Calculated properties

monoclinic MgNb2O4 (C2/m, no. 12); DFT-r2SCAN; total magnetic moment per atom: 0.0 μB/atom
cubic perovskite BaNbO3 (Pm-3m, no. 221); phonons alone in PBEsol, at 300 K; electron mean free path λ (300 K): 18.5 nm
hexagonal ZrP; DFT-r2SCAN; frequency of the highest optical mode at q = 0 neglecting LO–TO splitting: 379 cm⁻¹; lowest optical phonon frequency: 107 cm⁻¹; phonon ω_rms: 254 cm⁻¹
hexagonal K2CeF6 (P-62m, no. 189); r²SCAN+rVV10; calculated density: 4.13 g/cm3; energy relative to competing phases: -60 meV atom⁻¹; energy of cohesion: 4.97 eV/atom
orthorhombic LiSr2NF2 (Immm, no. 71); DFT-r2SCAN; formation energy per atom: -2.4 eV/atom
KNa2Zn2Sb4 (P4/nmm); DFT-r2SCAN; calculated E_gap: 0.0 eV
Rb2UTiO6 (P4/nmm); DFT-r2SCAN; cell volume per atom: 15 Å³/atom
cubic ScTaRu2 (Fm-3m, no. 225); DFT-PBEsol; total magnetic moment per atom: 0.0 μB/atom
orthorhombic PbBi2S4 (Pnma, no. 62); DFT-r2SCAN; max(me*, mh*) over all directions: 2.07 m₀
monoclinic Y2TiSiO7 (Cm, no. 8); PBE0; formation energy per atom: -3.4 eV/atom
BiSCl (P21/m); optB86b-vdW; total magnetic moment per atom: 0.0 μB/atom
tetragonal Na2ZnSn5 (I-42d, no. 122); DFT-r2SCAN; cell volume per atom: 28 Å³/atom
trigonal Ca6Ni2As (P-3m1, no. 164); DFT-r2SCAN; calculated E_gap: 0.0 eV
K2PtF6 (P-3m1); DFT-r2SCAN; cell volume per atom: 15 Å³/atom; vs lab value: volume 14.81 Å³/atom (diffraction)
AgBiHgBr6 (R3); DFT-HSE06; calculated E_gap: 3.1 eV
tetragonal BaIr2P2 (I4/mmm, no. 139); r²SCAN+rVV10; total magnetic moment per atom: 0.0 μB/atom